Calculated properties

crystal & symmetry & case & experimental value & theory & speed of sound (shear waves, polycrystal) [km s⁻¹] & θD from elastic constants [K] \\
\hline
C2 Si1 Ta1 & P3m1 & ordered, space group P3m1, 38% unlike pairs & - & SevenNet-0 (machine-learned potential) & 2.995 & 435.2 \\
Al3 As2 P1 & I-4m2 & - & - & PBEsol & 3.551 & 419.6 \\
Al1 Ga1 Ti2 & Cmmm & - & - & PBE & 3.764 & 494.0 \\
Si & Ia-3 & - & Debye temperature = 517 K (polycrystal, calorimetric, low-temperature heat capacity); Si (Fd-3m): transverse speed of sound = 5.84 km/s (approximate) & PET-OMAD-S (machine-learned potential) & 3.865 & 490.9 \\
Al1 Ga1 P1 Sb1 & Pmm2 & - & - & PBE & 3.036 & 341.0 \\
L12 TiAl3 & Pm-3m & - & TiAl3 (I4/mmm): Debye temperature = 681 K (single crystal, 295 K, from elastic constants, ultrasonic velocities) & PBEsol & 4.638 & 614.7 \\
Au2 In1 Ni1 & Pmmm & - & - & PBE & 1.597 & 209.4 \\
Cs2Ge2Cl3Br3 & Cm & - & - & PBEsol & 1.581 & 164.5 \\